Computed values

compound  space group  case  measured  theory  remark  result
hexagonal sodium antimonide  P6<sub>3</sub>/mmc  (0001) surface plane, 9.5 Å thick film  -  PBE+D3  doubtful: it includes the strain energy of another functional's geometry  specific surface energy 0.45 J m-2
chalcopyrite silver aluminium selenide  -  (110) surface plane, 6.3 Å thick film  bulk AgAlSe2 (chalcopyrite, I-42d): band gap = 2.55 eV  HSE06@PBE  -  computed band gap 2.13 eV
Co<sub>3</sub>Ni<sub>2</sub>Si<sub>10</sub>  C2/m  -  -  r²SCAN  -  density of electronic states g(E) within roughly 0.4 eV on either side of the Fermi level 0.204 states/eV per atom
rhombohedral molybdenum disulphide  -  sheet, 1-layer slab  -  r²SCAN+rVV10  -  cleavage energy 0.36 J m-2
δ-AuSn  -  neutral Au monovacancy (V<sub>Au</sub>), simulation box of 32 atoms  -  r²SCAN+rVV10  -  density of electronic states g(E) within roughly 0.4 eV on either side of the Fermi level 0.338 states/eV per atom
CoNi<sub>3</sub>Si<sub>8</sub>  Pm-3m  Ni-site Zn (Zn<sub>Ni</sub>), substituted fraction x = 1/6  -  GGA-PBEsol  -  a-axis lattice constant 5.414 angstrom; average distance from the impurity site to the 8 nearest atoms 2.438 angstrom; relative change in volume per atom 3.423 %
loellingite iron diarsenide  -  -  a = 5.301, b = 5.986, c = 2.882 Å (diffraction, on the paper's own axes)  GGA-PBEsol  -  a-axis lattice constant 5.244 angstrom; lattice parameter b 5.906 angstrom; c-axis lattice parameter 2.841 angstrom
HfN  P63/mmc  (10-10) surface, 8.1 Å film  HfN (Fm-3m): work function = 3.7 eV  PW91  -  E<sub>vac</sub> − E<sub>F</sub> 3.14 eV
InGaAs2  Cm  -  -  GGA-PBEsol  -  a-axis lattice constant 7.192 angstrom; lattice parameter b 4.152 angstrom; c-axis lattice parameter 7.219 angstrom; density 5.461 g/cc; mean nearest-neighbour (NN) spacing 2.498 angstrom; In–neighbour distance averaged over the 4 closest atoms 2.599 angstrom
SnSi<sub>4</sub>C<sub>5</sub>  R3m  neutral Cu interstitial (Cu<sub>i</sub>), simulation box of 40 atoms  -  rev-vdW-DF2  -  computed widest band gap in the vicinity of the Fermi level 1.038 eV; computed occupied-unoccupied gap 0.000 eV
GST124 (GeSb<sub>2</sub>Te<sub>4</sub>)  R3m  sheet, 1-layer slab  -  HSE  doubtful  IP 4.69 eV
wurtzite gallium nitride  -  (10-10) surface plane, 11.0 Å thick film  bulk GaN (2H, P63mc): band gap = 3.39 eV (300 K)  PBE0@PBE  -  computed band gap 3.53 eV